{"compound": "Al2GaNP2", "space_group": "P3m1", "system": "(11-20) surface, 5.5 Å film", "method": "MS2", "calculated smallest direct gap [eV]": 0.966}
{"compound": "Zr₂GeSiO₈", "space_group": "No. 82", "method": "HSE06@PBE", "calculated widest gap near the Fermi level [eV]": 6.051, "calculated gap between filled and empty levels [eV]": 6.051}
{"compound": "ordered Sc₀.₇₅In₀.₂₅N", "space_group": "No. 139", "method": "DFT (PBE)", "calculated widest gap near the Fermi level [eV]": 0.667, "calculated gap between filled and empty levels [eV]": 0.667}
{"compound": "orthorhombic magnesium germanium nitride", "space_group": "No. 33", "lab value": "MgGeN2 (Pna21): band gap = 4.28 eV (film, optical transmittance)", "method": "DFT (PBE)", "calculated band gap [eV]": 2.64}
{"compound": "Ga₃PAs₂", "space_group": "No. 156", "system": "neutral missing arsenic atom (site 1 of 4), supercell of 36 atoms", "method": "DFT (PBE)", "remark": "doubtful", "net spin moment of the cell [μB]": 0.500, "largest spin moment on one atom [μB]": 0.056}
{"compound": "BeZn₂SSe₂", "space_group": "No. 156", "system": "(112̄0) slab, 7.6-Å-thick slab", "method": "DFT (PBEsol)", "surface energy [J/m²]": 0.32}
{"compound": "ordered Zn₀.₂₅Cd₀.₇₅Se", "space_group": "No. 121", "system": "2D sheet, 2 layers thick", "method": "HSE06@PBE", "calculated band gap [eV]": 2.20}
{"compound": "ordered Hf₁.₅Zr₁.₅N₄", "space_group": "No. 166", "method": "DFT (LDA)", "remark": "doubtful: it includes the strain energy of another functional's geometry", "energy of formation [eV per atom]": -1.93}